{"formula": "hafnium diselenide", "case": "ultrathin sheet", "xc": "MS2", "electronic DOS in a window of about ±0.4 eV centered on the Fermi energy [states/eV per atom]": 0.073}
{"formula": "Li₃Al₂GaO₆", "sg": "No. 12", "xc": "vdW-DF-cx", "electron band mass [m0]": 0.49}
{"formula": "WSiC₂", "sg": "No. 160", "xc": "DFT-PBE", "incompressibility [GPa]": 221}
{"formula": "germanium-IV (110)", "case": "4.9 Å thick hydrogen-passivated film", "xc": "DFT-PBE", "remark": "doubtful: it includes the strain energy of another functional's geometry", "surface energy referenced to the bulk and molecular H₂ [J/m²]": 0.180}
{"formula": "HfZrSe₄", "sg": "No. 164", "case": "neutral zirconium monovacancy, 24 atoms per supercell", "xc": "PBE+D3(BJ)", "average nearest-neighbor outward relaxation at the defect site [Å]": -0.060, "largest atomic shift in the host crystal [Å]": 0.073}
{"formula": "copper(II) bromide", "sg": "No. 12", "case": "-0.8% biaxial strain in the (001) plane", "xc": "GFN1-xTB (tight binding)", "electronic DOS in a window of about ±0.4 eV centered on the Fermi energy [states/eV per atom]": 0.880}
{"formula": "Si₃H", "case": "ultrathin sheet", "xc": "vdW-DF2", "ionization potential (IP) [eV]": 5.08}
{"formula": "2H-silicon carbide (10-10)", "case": "13.4 Å thick hydrogen-passivated film", "xc": "DFT (r2SCAN)", "ionization potential (IP) [eV]": 5.11}
{"formula": "Bi2Sb2SeTe5", "sg": "C2/m", "xc": "PBE+D3(BJ)", "remark": "without LO-TO splitting", "maximum zone-center phonon frequency (no LO-TO splitting) [cm⁻¹]": 161}
{"formula": "SnGeC₂", "case": "ultrathin sheet", "xc": "DFT-PBEsol", "E_vac − E_CBM [eV]": 3.04}
{"formula": "LaRu3Si2", "sg": "P6/mmm", "xc": "DFT-PBEsol", "electronic DOS in a window of about ±0.4 eV centered on the Fermi energy [states/eV per atom]": 0.907}
{"formula": "wurtzite ZnTe", "sg": "P63mc", "case": "(11-20) surface, 8.7 Å film", "xc": "DFT (LDA)", "calculated smallest valence-to-conduction band gap at the same k-point [eV]": 2.104, "measured": "ZnTe (P63mc): optical gap = 3.13 eV (nanostructure, 1.5 nm, (11-20) face, UV-Vis absorption)"}
{"formula": "Zn2CdHg3Te6", "sg": "Cm", "case": "(010) surface, 20.1 Å film", "xc": "DFT (r2SCAN)", "E_surf [J/m²]": 0.17}
{"formula": "cubic cadmium sulfide (110)", "sg": "No. 216", "case": "film thickness 4.2 Å", "xc": "PW91", "calculated bandgap [eV]": 2.09, "measured": "bulk CdS (sphalerite, F-43m): band gap = 2.4 eV"}
{"formula": "TaNbAsP", "sg": "No. 8", "xc": "PET-OMAD-S (machine-learned potential)", "E_form [eV per atom]": -0.87}
{"formula": "ZrCuSi₂", "sg": "No. 129", "case": "indium incorporated on the silicon sublattice (4-fold site), 1 out of 16", "xc": "DFT-PBE", "remark": "doubtful: it includes the strain energy of another functional's geometry", "substitutional energy [eV]": 1.75}
{"formula": "Nb₂AsP", "sg": "No. 44", "xc": "WC", "remark": "doubtful", "electronic DOS in a window of about ±0.2 eV centered on the Fermi energy [states/eV per atom]": 0.186}
{"formula": "2H-silicon (11-20)", "case": "5.7 Å thick hydrogen-passivated film", "xc": "PW91", "ionization potential (IP) [eV]": 5.30}
{"formula": "alpha-antimony telluride", "case": "bismuth incorporated on the tellurium sublattice (3-fold site), 1 out of 21", "xc": "revTPSS", "remark": "doubtful: it includes the strain energy of another functional's geometry", "substitutional energy [eV]": 0.48}
{"formula": "BaCa (110)", "sg": "No. 221", "case": "film thickness 19.6 Å", "xc": "DFT-PBEsol", "mean distance to the closest neighbouring atom [Å]": 3.932, "film thickness measured between the outermost atomic centers [Å]": 16.58, "minimum nearest-neighbour distance [Å]": 3.858}
{"formula": "Si₅GeN₈", "sg": "No. 82", "xc": "revTPSS", "calculated bandgap [eV]": 3.74}
{"formula": "TiMoCo (010)", "sg": "No. 46", "case": "film thickness 5.8 Å", "xc": "DFT (r2SCAN)", "remark": "doubtful: it includes the strain energy of another functional's geometry", "E_surf [J/m²]": 2.85}
{"formula": "SiGe₅N₈", "sg": "No. 9", "case": "oxygen incorporated on the nitrogen sublattice (site 6 of 8), 1 out of 16", "xc": "DFT-PBEsol", "substitutional energy [eV]": -0.35}
{"formula": "Mg₂GeHfO₆", "sg": "No. 146", "xc": "DFT-PBEsol", "calculated largest energy gap near the Fermi level [eV]": 3.978, "calculated energy gap between occupied and unoccupied states [eV]": 3.978}
{"formula": "In₂Ga₂S₂TeSe", "sg": "No. 157", "case": "neutral sulfur on the indium site (next to 1 In, 1 Se and 2 Te), 24 atoms per supercell", "xc": "PBE+D3(BJ)", "average nearest-neighbor outward relaxation at the defect site [Å]": -0.082, "largest atomic shift in the host crystal [Å]": 1.071}
{"formula": "GaHg (001)", "sg": "No. 198", "case": "film thickness 11.4 Å", "xc": "DFT-PBE", "mean distance to the closest neighbouring atom [Å]": 2.775, "film thickness measured between the outermost atomic centers [Å]": 9.409, "minimum nearest-neighbour distance [Å]": 2.626}
{"formula": "B₄N₂AsP", "sg": "No. 1", "xc": "GFN1-xTB (tight binding)", "electronic DOS in a window of about ±0.4 eV centered on the Fermi energy [states/eV per atom]": 0.164}
{"formula": "silicon disulfide", "case": "ultrathin sheet", "xc": "DFT-PBE", "E_form [eV per atom]": -0.67}
{"formula": "Sc₃GaC", "sg": "No. 221", "case": "neutral scandium on the gallium site, 35 atoms per supercell", "xc": "DFT-PBE", "electronic DOS in a window of about ±0.4 eV centered on the Fermi energy [states/eV per atom]": 0.583}
{"formula": "Ni2InSb", "sg": "Pmn21", "case": "(100) surface, 7.7 Å film", "xc": "DFT-PBE", "electronic DOS in a window of about ±0.2 eV centered on the Fermi energy [states/eV per atom]": 0.624}
{"formula": "tantalum", "sg": "No. 229", "xc": "DFT-PBEsol", "electronic DOS in a window of about ±0.2 eV centered on the Fermi energy [states/eV per atom]": 1.308, "mean Fermi velocity ⟨v_F⟩ [10⁵ m/s]": 6.102}
{"formula": "Ca3PCl3", "sg": "Pm-3m", "case": "Ge substituting for P, 1 in 4", "xc": "DFT-PBE", "total spin magnetic moment of the cell [μB]": 0.997, "maximum local spin moment [μB]": 0.249}